Q: What does r²SCAN give for antiperovskite Mn3PtN (space group Pm-3m)?
A: The formation energy is -0.66 eV per atom.

Q: What does r²SCAN give for URh3B2 (space group P6/mmm)?
A: The formation energy is -0.63 eV per atom.

Q: What does r²SCAN give for Ba2SnTcO6 (space group P4/mmm)?
A: The formation energy is -2.42 eV per atom.

Q: What does GGA-PBE give for orthorhombic GdRu2SiC (space group #63)?
A: The formation energy is -0.60 eV per atom.

Q: What does r²SCAN give for orthorhombic BiMg2O2(AsO4) (space group #63)?
A: The formation energy is -2.08 eV per atom.

Q: What does r²SCAN give for orthorhombic Hf2TeO6 (space group #41)?
A: The formation energy is -2.81 eV per atom.

Q: What does r²SCAN give for cubic MgPt (space group #221)?
A: The formation energy is -0.88 eV per atom.
As measured, MgPt (P213) has a formation enthalpy of -157 kJ/mol (give or take 0.022, at 298 K, by solution calorimetry).

Q: What does r²SCAN+rVV10 give for cubic K2MnBr6 (space group #225)?
A: The formation energy is -1.35 eV per atom.

Q: What does r²SCAN+rVV10 give for orthorhombic Rb2MgO2 (space group #72)?
A: The formation energy is -1.88 eV per atom.

Q: What does r²SCAN give for orthorhombic NaScP2S6 (space group #43)?
A: The formation energy is -1.02 eV per atom.

Q: What does r²SCAN give for Mn2BeB2 (space group I41/amd)?
A: The formation energy is -0.34 eV per atom.

Task: estimate the r²SCAN result for rhombohedral LiTlO (space group #166).
Answer: formation energy -1.30 eV per atom

Q: What does r²SCAN give for orthorhombic Cs2Li3CrTe4 (space group #72)?
A: The formation energy is -1.03 eV per atom.

Task: estimate the r²SCAN+rVV10 result for rhombohedral PaO2F (space group #166).
Answer: formation energy -3.93 eV per atom

Q: What does r²SCAN+D4 give for B2H6 (space group P21/c)?
A: The formation energy is -0.04 eV per atom.

Q: What does GGA-PBE give for tetragonal LiAuO2 (space group #98)?
A: The formation energy is -0.92 eV per atom.